Simulation summary

SevenNet-0 (machine-learned potential) predicts that tetragonal MgCa$_4$La [P4/mmm, tetragonal] has a volume of 38.1 Å³/atom. SevenNet-0 (machine-learned potential) predicts that Li2CdI4 [P-42m] (-1.2% biaxial strain in the (001) plane) has a volume of 38.2 Å³/atom. DFT (PBEsol) gives Sr4AuGa [P4/mmm] a volume of 35.0 Å³/atom. DFT (PBEsol) predicts that trigonal IrLiTe$_2$ [P$\bar{3}$m1, trigonal] has a volume of 21.1 Å³/atom. r2SCAN meta-GGA predicts that rhombohedral TlCsO$_2$ [R$\bar{3}$m, rhombohedral] ((0001) plane strained biaxially by -0.75%) has a volume of 18.1 Å³/atom. r²SCAN+SOC gives YHfZn2 [P4/mmm] a volume of 19.9 Å³/atom. LAK predicts that body-centered cubic tantalum has a volume of 19.0 Å³/atom. Measurements on Ta (Im-3m) find a volume of 18.01 Å³/atom (diffraction). DFT-LDA gives rhombohedral SnPb$_3$S$_4$ [R$\bar{3}$m, rhombohedral] (pressure: 8 GPa) a volume of 21.8 Å³/atom. PET-OMat-S (machine-learned potential) gives monoclinic MoTa$_4$Ti [C2/m, monoclinic] a volume of 17.6 Å³/atom. PET-OMat-S (machine-learned potential) predicts that tetragonal Al$_2$AgAsSe$_2$ [I$\bar{4}$m2, tetragonal] has a volume of 24.8 Å³/atom. r2SCAN meta-GGA gives tetragonal VTi$_4$HfN$_6$ [P4/mmm, tetragonal] a volume of 9.8 Å³/atom. SevenNet-0 (machine-learned potential) predicts that monoclinic Hg$_2$Cd$_4$Se$_2$TeS$_3$ [C2, monoclinic] has a volume of 29.3 Å³/atom. PET-OMAD-S (machine-learned potential) gives rhombohedral LaCaAsTe [R3m, rhombohedral] a volume of 30.2 Å³/atom. HSE06 hybrid DFT gives CdSiN2 [I-42d] (at 6 GPa) a volume of 11.4 Å³/atom. SG4 predicts that BaCaAs2 [P-6m2] has a volume of 30.3 Å³/atom. r2SCAN meta-GGA gives orthorhombic HfZn$_2$O$_4$ [Cmmm, orthorhombic] a volume of 11.9 Å³/atom.